Calculated properties

At the MVS level, TaMo2B2 (P4/mbm) (+2.4% biaxial strain in the (001) plane, other dimensions held) shows a density of states within about 0.2 eV of the Fermi level of 0.531 states/eV per atom.
At the PBEsol+SOC level, SnTe (I4/mmm) shows a density of states within about 0.2 eV of the Fermi level of 0.205 states/eV per atom and a mean Fermi velocity of 4.999 10⁵ m/s.
According to r2SCAN, Mg2Cu4SiGeS6Se2 (Cm) (at 10 GPa) has a calculated smallest direct gap of 1.611 eV.
At the PBEsol level, WAs (Pnma) shows a density of states within about 0.2 eV of the Fermi level of 0.449 states/eV per atom, a shear modulus (Hill average) of 89.03 GPa, a Young's modulus (Hill average) of 233.3 GPa, a Poisson's ratio (Hill average) of 0.310, a longitudinal speed of sound in a polycrystal of 4.907 km/s and a transverse speed of sound in a polycrystal of 2.575 km/s.
According to HSE06, monoclinic MgWO4 (-0.5% biaxial strain in the (001) plane) has a volume of 10.9 Å³ per atom. Experiment gives unstrained MgWO4 (P2/c) a volume of 10.98 Å³/atom (diffraction).
According to r2SCAN, Sc2GeO5 (C2/c) (-1% uniaxial strain along [010]) has a lattice constant a of 10.95 Å, a lattice constant b of 10.39 Å, a lattice constant c of 10.68 Å, a density of 3.983 g/cm³, a mean distance to the nearest neighbour of 1.865 Å and a shortest distance from Sc to its first shell of neighbours of 2.035 Å.
At the LDA level, C2ZnN2Se2 (P21/c) shows an electron effective mass of 1.05 electron masses.
According to r²SCAN+D4, C2H6Zn (P21/c) (at 1 GPa) has an electron effective mass of 0.97 electron masses.
At the PBEsol level, P2O3 (Cmc21) shows a formation energy of -1.58 eV per atom. In the lab, P4O6 (P21/m) shows a formation enthalpy of -1640.1 kJ/mol (derived using P4O10 formation enthalpy of -2983.1 kJ/mol).
According to r2SCAN, Fe3Se4 (Fd-3m) (remark: not the ground state) has a magnetic moment of 1.41 μB per atom. Experimentally, Fe3Se4 (C2/m) has a saturation moment per atom of 0.1286 μB (powder, experimental value quoted from Lambert-Andron 1969).
According to HSE06, LaRhAl4Si2 (P4/mmm) has a lowest optical phonon at the zone centre (negative if imaginary) of 91.83 cm⁻¹.
At the HSE03 level, Zn2OSe (P4/nmm) shows a calculated band gap of 1.03 eV.
According to HSE06, K4Au2PBi (Amm2) has an electron effective mass of 0.37 electron masses.
According to rev-vdW-DF2, AsOFCl2 (P21/c) (at 1 GPa) has an electron effective mass of 0.79 electron masses.
According to PBEsol, VMoIr10 (Imm2) has a calculated band gap of 0.00 eV.
According to HSE06, LiClF6 (R-3) has a density of 2.237 g/cm³, a mean distance to the nearest neighbour of 1.815 Å, a lattice constant a of 8.703 Å, a lattice constant c of 5.309 Å and a mean distance from the Li site to its 12 nearest neighbours of 2.747 Å.